DFT results

Crystal  Space group  Case  Method  Remark  Result  experimental value
cubic Pd7Au  No. 225  Zn_Pd (next to 2 Au and 10 Pd), 1 out of 28  r²SCAN  -  cell length a 7.864 angstrom; ⟨dNN⟩ (dopant site, 12-fold coordination) 2.748 angstrom; ΔV_atom/V_atom -0.356 %  -
tetragonal Mo5Cr4  No. 139  W_Mo (14-fold site), 6.67% W-doped  r²SCAN  -  cell length a 9.067 angstrom; unit-cell parameter c 3.039 angstrom; ⟨dNN⟩ (dopant site, 14-fold coordination) 2.812 angstrom; ΔV_atom/V_atom -0.001 %  -
tetragonal ScAg5  No. 123  Li_Ag (next to 9 Ag and 1 Sc), 1 out of 20  r²SCAN  -  cell length a 3.434 angstrom; unit-cell parameter c 9.169 angstrom; ⟨dNN⟩ (dopant site, 10-fold coordination) 2.858 angstrom; ΔV_atom/V_atom -0.506 %  -
tetragonal Ba2Fe2OS2F2  No. 139  -  r²SCAN  -  cell length a 4.104 angstrom; unit-cell parameter c 19.23 angstrom  a = 4.124, c = 19.088 Å
orthorhombic Ti2NbPt3  No. 74  -  r²SCAN  -  cell length a 3.973 angstrom; b lattice parameter 7.926 angstrom; unit-cell parameter c 11.90 angstrom; crystallographic density Dx 13.72 g/cm^3; mean NN distance 2.768 angstrom; min. internuclear distance 2.738 angstrom  -
tetragonal VPt9Pd2  No. 123  Fe_V, 1 out of 4  r²SCAN  doubtful  cell length a 3.910 angstrom; unit-cell parameter c 11.77 angstrom  -
cubic Gd3Cu3Sb4  No. 220  Si_Sb, 1 out of 16  GGA-PBEsol  -  cell length a 9.469 angstrom; ⟨dNN⟩ (dopant site, 3-fold coordination) 2.457 angstrom; ΔV_atom/V_atom -0.771 %  -
CaAgGe2  P21/m  -  r²SCAN  -  cell length a 4.409 angstrom; b lattice parameter 4.248 angstrom; unit-cell parameter c 9.294 angstrom; crystallographic density Dx 5.734 g/cm^3; mean NN distance 2.630 angstrom; cell angle beta (conventional cell) 102.7 °  -
triclinic Sn3AsTe2  No. 2  -  GGA-PBEsol  -  cell length a 6.037 angstrom; b lattice parameter 7.542 angstrom; unit-cell parameter c 8.527 angstrom  -
trigonal Rh5Co8Ni3  No. 156  Fe_Co (site 4 of 8), 4.17% Fe-doped  r²SCAN  -  cell length a 2.585 angstrom; unit-cell parameter c 32.86 angstrom; ⟨dNN⟩ (dopant site, 12-fold coordination) 2.560 angstrom; ΔV_atom/V_atom 0.245 %  -
MgY3Ag4  P4/mmm  Cu substituting for Ag, 1 in 16  r²SCAN  -  cell length a 5.005 angstrom; unit-cell parameter c 7.148 angstrom; ⟨dNN⟩ (dopant site, 14-fold coordination) 3.258 angstrom; ΔV_atom/V_atom -0.785 %  -
orthorhombic PdPt3Ge2  No. 26  -  r²SCAN  -  cell length a 3.733 angstrom; b lattice parameter 7.580 angstrom; unit-cell parameter c 6.593 angstrom; crystallographic density Dx 14.90 g/cm^3; mean NN distance 2.437 angstrom; min. internuclear distance 2.395 angstrom  -
Pt4Ni3Ga  I4/mmm  -  GGA-PBEsol  -  cell length a 3.844 angstrom; unit-cell parameter c 14.28 angstrom; crystallographic density Dx 16.16 g/cm^3; mean NN distance 2.608 angstrom; min. internuclear distance 2.599 angstrom  -
ScAlTa2O8  P2/m  Zn substituting for Al, 1 in 4  r²SCAN  -  cell length a 4.666 angstrom; b lattice parameter 3.074 angstrom; unit-cell parameter c 9.389 angstrom; ⟨dNN⟩ (dopant site, 6-fold coordination) 2.100 angstrom; ΔV_atom/V_atom 1.319 %  -
orthorhombic MgHf2O5  No. 63  -  r²SCAN  -  cell length a 3.939 angstrom; b lattice parameter 10.26 angstrom; unit-cell parameter c 10.36 angstrom; crystallographic density Dx 7.315 g/cm^3; mean NN distance 2.008 angstrom; min. internuclear distance 1.966 angstrom  -
rhombohedral CsInF3  No. 148  Br_F, 1 out of 18  GGA-PBEsol  -  cell length a 6.687 angstrom; unit-cell parameter c 16.40 angstrom; mean shortest interatomic distance from the doping site 2.634 angstrom; ΔV_atom/V_atom 4.842 %  -
tetragonal Co2NiCuAl4  No. 99  -  r²SCAN  -  cell length a 2.846 angstrom; unit-cell parameter c 11.60 angstrom; crystallographic density Dx 6.150 g/cm^3; mean NN distance 2.464 angstrom; mean Co–neighbor distance (8 nearest neighbors) 2.452 angstrom  -
cubic Rb2PdF6  No. 225  -  HSE  -  cell length a 8.719 angstrom; crystallographic density Dx 3.921 g/cm^3; mean NN distance 2.167 angstrom; min. internuclear distance 1.902 angstrom  a = 8.57 Å (cubic, X-ray powder diffraction)
rhombohedral Ba2LaTaO6  No. 148  Lu_Ba, 1 out of 8  r²SCAN  -  cell length a 6.127 angstrom; unit-cell parameter c 14.69 angstrom; ⟨dNN⟩ (dopant site, 3-fold coordination) 2.308 angstrom; ΔV_atom/V_atom -1.744 %  -
trigonal Zr6CuGa2  No. 157  Sn_Ga, 1 out of 12  r²SCAN  -  cell length a 7.814 angstrom; unit-cell parameter c 3.463 angstrom; ⟨dNN⟩ (dopant site, 9-fold coordination) 3.008 angstrom; ΔV_atom/V_atom 0.692 %  -
monoclinic SnSi2Ge3  No. 4  -  r²SCAN  -  cell length a 5.745 angstrom; b lattice parameter 5.734 angstrom; unit-cell parameter c 9.016 angstrom  -
trigonal AgLuTe2  No. 164  -  HSE  -  cell length a 4.312 angstrom; unit-cell parameter c 7.031 angstrom; crystallographic density Dx 7.891 g/cm^3; mean NN distance 3.046 angstrom; mean Ag–neighbor distance (6 nearest neighbors) 3.051 angstrom  AgLuTe2 (trigonal, CuScS2 type, P3m1): density = 8.06 g/cm³ (X-ray)
rhombohedral Bi2S2Te  No. 160  Sb_Bi (next to 3 S and 3 Te), 1 out of 14  r2SCAN+D3(BJ)  -  cell length a 4.128 angstrom; unit-cell parameter c 29.12 angstrom; ⟨dNN⟩ (dopant site, 6-fold coordination) 2.987 angstrom; ΔV_atom/V_atom -0.407 %  -
tetragonal Sr2TiPd3As4  No. 115  Ba_Sr, 25% Ba-doped  r²SCAN  -  cell length a 4.395 angstrom; unit-cell parameter c 10.64 angstrom; ⟨dNN⟩ (dopant site, 17-fold coordination) 3.455 angstrom; ΔV_atom/V_atom 1.620 %  -